We ran GGA-PBEsol on CuAuO (Cmme) and found that its ΔE_f is -0.16 eV atom⁻¹. When SrHgTe2 (R-3m) is calculated with GGA-PBE, the elastic modulus C11 is 41.29 GPa, the elastic modulus C12 is 44.06 GPa, the elastic modulus C13 is 28.28 GPa, the elastic modulus C33 is 56.08 GPa and the elastic modulus C44 is -6.03 GPa. We ran HSE on NbTaLiCsO6 (R3m) and found that its computed band gap is 4.16 eV. When AlGaSb2 (Cm) is calculated with GGA-PBE, the mean density of states in a window of roughly ±0.2 eV centred on E_F is 0.407 states/eV per atom. Experiment gives unstrained BaCoSO (Cmcm) a band gap of 1.3 eV (single crystal, 295 K, optical conductivity from reflectance). We ran PBEsol+U on BaCoSO (Cmcm) (+1% biaxial strain in the (100) plane) and found that its computed band gap is 1.19 eV. We ran DFT-LDA on B2NP (P3m1) (P = 2 GPa) and found that its mean density of states in a window of roughly ±0.4 eV centred on E_F is 0.224 states/eV per atom. We ran CHGNet 0.3.0 (machine-learned potential) on a nanosheet of ZrTe2 (uniaxial strain ε_xx = +1%, x ∥ shortest lattice vector) and found that its energy relative to the unstrained structure is 0.146 meV/atom and its 2D uniaxial stress σ (positive in tension) is 0.112 N/m. Measurements on Pd (Fm-3m) find a volume of 14.71 Å³/atom (diffraction). We ran optB86b-vdW on hexagonal close-packed Pd and found that its V/N is 15.0 Å³ per atom. When SnPdNi2 (Fm-3m) is calculated with GGA-PBEsol, the mean density of states in a window of roughly ±0.2 eV centred on E_F is 0.592 states/eV per atom and the average Fermi velocity is 5.660 10⁵ m/s. When a sheet of TiZr2S6 (+2.4% uniaxial strain in its plane, at right angles to a shortest lattice vector, other dimensions held) is calculated with GGA-PBE, the electron affinity (EA) is 5.54 eV. We ran GGA-PBEsol on rock salt TiN and found that its mean density of states in a window of roughly ±0.2 eV centred on E_F is 0.403 states/eV per atom and its average Fermi velocity is 7.347 10⁵ m/s. When SnZrPb2O6 (P4/mmm) is calculated with DFT-LDA, the a-axis length is 4.093 Å, the lattice parameter c is 8.102 Å, the calculated density is 8.813 g/cc, the mean nearest-neighbour distance is 2.194 Å and the d_min(Pb–any atom) is 2.858 Å.